Calculated properties

Calculations on Pd2GeSi (P4/mmm) (at 8 GPa) with PET-OMat-S (machine-learned potential) yield an atomic volume of 14 Å³/atom.
With PBEsol, we obtain for Cu6AlGe (Pmm2) (+2% biaxial strain in the (100) plane) an atomic volume of 12 Å³/atom.
Calculations on Ti4ZnPbC2 (P-6m2) (-3% uniaxial strain along [11-20]) with MACE-MPA-0 (machine-learned potential) yield an atomic volume of 15 Å³/atom.
Calculations on orthorhombic BaPbSn2O6 (Amm2) (biaxially strained by -0.8% in the (001) plane) with rev-vdW-DF2 yield an atomic volume of 14 Å³/atom.
Calculations on trigonal LuScMn2O6 (P-3m1) with PBEsol yield an atomic volume of 11 Å³/atom.
Calculations on cubic K2SnBr6 (Fm-3m) with PBEsol yield an atomic volume of 32 Å³/atom.
Calculations on rhombohedral elemental bismuth with LDA yield an atomic volume of 33 Å³/atom. In experiments on Bi (R-3m), the volume is 35.39 Å³/atom (diffraction).
With PET-OMat-S (machine-learned potential), we obtain for rhombohedral Sc4IrPtGa2 (R-3m) an atomic volume of 18 Å³/atom.
With PBE+U, we obtain for trigonal Eu2Cu12P7 (P-3) an atomic volume of 15 Å³/atom.
With PBE, we obtain for tetragonal CaCdF4 (P4/mmm) an atomic volume of 14 Å³/atom.
Calculations on tetragonal K2SnGeCl6 (P4/mmm) with PET-MAD-S 1.6 (machine-learned potential) yield an atomic volume of 31 Å³/atom.
With r2SCAN, we obtain for CuS (F-43m) an atomic volume of 17 Å³/atom. Experimentally, CuS (P63/mmc) has a volume of 16.82 Å³/atom (55 K, diffraction).
With PBE, we obtain for cubic hafnium dioxide (Fm-3m) an atomic volume of 11 Å³/atom. Measurements on it find a volume of 11.15 Å³/atom (diffraction).
Calculations on hexagonal rubidium nickel trichloride (P6_3/mmc) (biaxially strained by -1.5% in the (0001) plane) with SevenNet-l3i5 (machine-learned potential) yield an atomic volume of 25 Å³/atom. In the lab, unstrained RbNiCl3 (P63/mmc) shows a volume of 24.74 Å³/atom (diffraction).
Calculations on hexagonal gallium(III) nitride (P6_3/mmc) with optB88-vdW yield an atomic volume of 16 Å³/atom. When GaN (P63mc) is measured, the volume is 11.52 Å³/atom (diffraction).
With PBE+D3(BJ), we obtain for VPtS4 (P2/m) an atomic volume of 17 Å³/atom.